Computed values

crystal  symmetry  case  observed  method  remark  result
rubidium potassium sulfide RbK3S4  C2  -  -  r2SCAN+rVV10  -  decomposition energy ΔEd (compound minus competing phases) 24 meV per atom
lanthanum oxide bromide  Cmcm  -  -  r2SCAN+D4  -  formation energy from the elements -3.30 eV/atom
U2Sb3As  P-4m2  -  -  r2SCAN  -  largest atomic magnetic moment 2.21 Bohr magnetons; volume magnetization μ0M 0.00 T; magnitude of the spin polarization at the Fermi level 0.0 %; ferromagnetic stabilization energy relative to the lowest competing magnetic order -112 meV per magnetic atom
SnSe with Na impurities at 10^19.45 cm⁻³, grown at 200 °C under conditions corresponding to 1 on a scale from anion-poor (0) to anion-rich (1)  -  -  -  HSE (33% exact exchange) defect energies in mass action  -  decimal logarithm of the hole number density per cubic centimetre 19.45; compensating charge density (log10 of the value in cm⁻³) 15.37; log₁₀ of the solubility C_sol in cm⁻³ 18.07; supersaturation Δμ 0.272 eV
Na2VPN4  I-4  -  -  r2SCAN  -  mass density 3.09 g/cm3; decomposition energy ΔEd (compound minus competing phases) 4 meV per atom; cohesive energy per atom 4.52 eV/atom
Na3BS3  C2/c  P on S's site  -  the study of a defect (r2SCAN+rVV10, against HSE06's band edges)  -  defect formation energy E_f (EF at midgap, most favorable chemical potentials) 1.90 eV
Ac-Mg compound AcMg3  Fm-3m  -  -  PBE  -  volume 28.8 A^3/atom
barium zinc titanium selenide BaZnTiSe4  P4/nbm  -  -  r2SCAN+rVV10  -  mass density 4.62 g/cm3; decomposition energy ΔEd (compound minus competing phases) 47 meV per atom; cohesive energy per atom 4.26 eV/atom
GaAs with 2×10¹⁶ cm⁻³ Mg at +0.6% strain  -  -  -  VASP (r2SCAN)  -  binding energy 19.2 meV; root-mean-square radius 4.86 nm; temperature at which carriers freeze out 82.2 K
Pt-Au-Cd compound Pt7Au2Cd3  P2/m  -  -  PBE  -  mass density 17.21 g/cm3; decomposition energy ΔEd (compound minus competing phases) 33 meV per atom; cohesive energy per atom 4.07 eV/atom; density of states at the Fermi level 0.58 per eV per atom
terbium nickel silicide TbNi2Si2  I4/mmm  (112)-oriented surface, spin polarisation off  -  r2SCAN  -  work function 4.30 eV
rock-salt indium(II) selenide(111) surface  Fm-3m  same facet, different termination  InSe (R3m): work function = 4.5 eV ((001) face, XPS secondary-electron cutoff)  r2SCAN  -  work function 3.96 eV
zirconium platinum gallium arsenide Zr2Pt2GaAs  I-42d  -  -  r2SCAN  -  mass density 10.08 g/cm3; decomposition energy ΔEd (compound minus competing phases) 36 meV per atom; cohesive energy per atom 5.88 eV/atom
Er2CuP2  P63/mmc  (0001) surface  -  PET-MAD, on a structure that it relaxed and DFT didn't  -  adsorption energy of atomic nitrogen with the structure optimized and evaluated by a machine-learning potential -2.80 eV
ZrOF  P2_1/c  -  -  r2SCAN+D4  -  mass density 5.14 g/cm3; decomposition energy ΔEd (compound minus competing phases) 202 meV per atom
4H-SiC with aluminum and germanium doping concentrations of 10^18.3 and 10^19 cm^-3, respectively, grown at 1350 °C, an anion share of 1 and a hydrogen pressure of 10^−1 bar  -  -  -  Ours   (r2SCAN)  hydrogen from H2 or its compound with the anion, whichever gives it the lower chemical potential  decimal logarithm of the hole number density per cubic centimetre 17.67; thermal ionisation energy of the acceptor 0.160 eV; supersaturation Δμ -0.384 eV
BaScSn  P4/nmm  -  -  r2SCAN  -  mass density 4.83 g/cm3; decomposition energy ΔEd (compound minus competing phases) 17 meV per atom; cohesive energy per atom 3.81 eV/atom; density of states at the Fermi level 0.21 per eV per atom
YMgGeI  P3m1  -  -  r2SCAN  -  magnetic moment 0.00 μB per atom
BaPoO3  Pnma  -  -  HSE06  -  calculated direct band gap 4.59 eV
sodium protactinium fluoride NaPaF6  P4_2/m  -  -  r2SCAN  -  formation energy from the elements -3.85 eV/atom
GaP with Be impurities at 10^18.8 cm⁻³, grown at 1000 °C under conditions corresponding to 0.5 on a scale from anion-poor (0) to anion-rich (1)  -  -  -  Ours   (r2SCAN)  -  decimal logarithm of the hole number density per cubic centimetre 18.80; thermal ionisation energy of the acceptor 0.0392 eV; supersaturation Δμ -0.773 eV
double perovskite Ba2ScTaO6  -  -  -  r2SCAN  -  formation energy from the elements -3.50 eV/atom
α-LaS2  P21/c  interstitial H  -  the study of a defect (r2SCAN, against HSE06's band edges)  -  defect formation energy E_f (EF at midgap, most favorable chemical potentials) 1.23 eV
cesium copper oxide CsCuO  I4/mmm  -  -  r2SCAN+rVV10  -  mass density 4.95 g/cm3; cohesive energy per atom 3.68 eV/atom